LaVO4 (Pban, No. 50) was studied in PET-OMAD-S (machine-learned potential), where its cell volume per atom equals 13.5 Å³ per atom. In the lab, LaVO4 (P21/c) shows a volume of 13.91 Å³/atom (diffraction).
Within HSE06 hybrid DFT, epsilon-TaN (P-62m, No. 189) ((0001)-plane biaxial strain: +1.6%) is found to have a minimum optical phonon frequency ω_min at the Γ point (imaginary modes negative) of 151.0 cm-1.
CaY3 (P4/mmm, No. 123) was studied in DFT (PBEsol), where its ρ(300 K) equals 68.5 μΩ-cm.
Within r2SCAN meta-GGA, cubic HfV2 (Fd-3m, No. 227) (keeping the TaV2 lattice) is found to have a calculated E_gap of 0.00 eV. Measurements on unstrained HfV2 (C15 Laves (MgCu2 type), Fd-3m) find a band gap of 0 eV (a metal, no gap).
Within r2SCAN meta-GGA, Y6C2NO3 (C2/m, No. 12) (6 GPa) is found to have a density of states within about 0.4 eV of the Fermi energy of 0.129 states/eV per atom.
Pb4Cd2S3Se3 (C2/m, No. 12) (uniaxial strain ∥ [010]: +0.75%) was studied in DFT-LDA, where its cell volume per atom equals 24.2 Å³ per atom.
Within PBEsol+U, anti-ThCr2Si2-type Gd2BiO2 is found to have a density of states within about 0.2 eV of the Fermi energy of 0.125 states/eV per atom, a spin polarization near the Fermi level of -0.81 % and a largest local magnetic moment (spin contribution) of 6.856 μ_B.
rhombohedral Al4C3 (R-3m, No. 166) (uniaxial strain ∥ [11-20]: +2%) was studied in PET-MAD-S 1.6 (machine-learned potential), where its total energy per atom referenced to zero strain equals 3.649 meV per atom and its applied uniaxial stress (σ > 0 for tension) equals 5.046 GPa.
Within PET-MAD-S 1.6+D3(BJ) (machine-learned potential), Mg3CdAt8 (I-42m) is found to have a formation enthalpy of -0.94 eV atom⁻¹.
TaV2W3C3 (P3m1, No. 156) was studied in rSCAN, where its formation enthalpy equals -0.36 eV atom⁻¹.
Within r2SCAN meta-GGA, Hg2Tl4Cl3F (C222, No. 21) (remark: doubtful) is found to have an electron effective mass m* of 0.34 m₀.
Within HISS, HfPt2Ga (P6_3/mmc, No. 194) (under biaxial strain of +1.5% in the (11-20) plane, other dimensions fixed) is found to have a calculated E_gap of 0.00 eV.
Within r2SCAN+SOC, Ti3W5 (Pmm2) is found to have a cell volume per atom of 16.2 Å³ per atom.
InGa3As2Sb2 (R3m) (+3% biaxial strain in the (11-20) plane) was studied in r2SCAN0+SOC, where its calculated E_gap equals 0.44 eV.
NbW2CN2 (Amm2, No. 38) was studied in DFT (PBEsol) (remark: without LO-TO splitting), where its highest optical phonon frequency at Γ equals 672 cm-1.
Sr2Au4ZnAgAl4 (C2/m, No. 12) (1 GPa) was studied in r2SCAN meta-GGA (remark: without LO-TO splitting), where its highest optical phonon frequency at Γ equals 306 cm-1.
Within DFT (PBEsol), SrRhAl4Si2 (P4/mmm) is found to have a cell volume per atom of 18.1 Å³ per atom.
InScAu2Si2 (P-6m2, No. 187) was studied in r2SCAN meta-GGA (remark: without LO-TO splitting), where its highest optical phonon frequency at Γ equals 315 cm-1.
Within HSE06 hybrid DFT, Ca2HfTaN4 (P2/m, No. 10) is found to have a calculated E_gap of 0.00 eV.
La4O4TeS (Cmmm) was studied in HSE06 hybrid DFT, where its electron effective mass m* equals 0.55 m₀.
Sn2GeSe3 (P3m1, No. 156) ((11-20)-plane biaxial strain: -0.8%) was studied in DFT (PBEsol), where its cell parameter a equals 4.088 Å, its c-axis length equals 10.06 Å, its volumetric mass density equals 6.196 g/cm³, its average nearest-neighbour interatomic distance equals 2.856 Å, its minimum distance from Ge to its nearest neighbors equals 2.783 Å and its longest Ge bond length in the first coordination shell equals 2.845 Å.
Within DFT (PBEsol), 2H-ScCuO2 (P6_3/mmc, No. 194) (uniaxial strain ∥ [0001]: +2%) is found to have a cell volume per atom of 12.6 Å³ per atom. As measured, unstrained ScCuO2 (P63/mmc) has a volume of 12.78 Å³/atom (200 K, diffraction).
Within MEAM (force field), Co2Fe3 (C2/m, No. 12) is found to have a compression modulus of 200 GPa.
Within HSE06 hybrid DFT, IrPtCu (P4/nmm, No. 129) is found to have a minimum optical phonon frequency ω_min at the Γ point (imaginary modes negative) of 78.30 cm-1.
Within MACE-MPA-0 (machine-learned potential), CaBiO2I (I4mm) (remark: without LO-TO splitting) is found to have a highest optical phonon frequency at Γ of 435 cm-1.
Within r2SCAN meta-GGA, VTa4NbC6 (P-3m1) is found to have a cell volume per atom of 10.8 Å³ per atom.
Within r2SCAN meta-GGA, Cs3Ta2NbO9 (Cmmm, No. 65) is found to have an electron effective mass m* of 0.45 m₀.
Ce2CuO4 (Cmce) was studied in DFT (PBEsol), where its magnetic moment equals 0.21 Bohr magnetons per atom.
Sc2YN3 (Immm, No. 71) was studied in PET-OMAD-S (machine-learned potential), where its cell volume per atom equals 12.2 Å³ per atom.
CaAuO2 (C2/m, No. 12) was studied in LMBJ, where its electron effective mass m* equals 0.47 m₀.
VPd7 (I4/mmm, No. 139) (uniaxial strain ∥ [110]: -1%) was studied in MEAM (force field), where its minimum optical phonon frequency ω_min at the Γ point (imaginary modes negative) equals 98.78 cm-1.
Within SevenNet-0 (machine-learned potential), ZnWO4 (P2/c, No. 13) (uniaxial strain ∥ [001]: +1.2%) is found to have a cell volume per atom of 11.6 Å³ per atom. As measured, unstrained ZnWO4 (P2/c) has a volume of 11.07 Å³/atom (293 K, diffraction).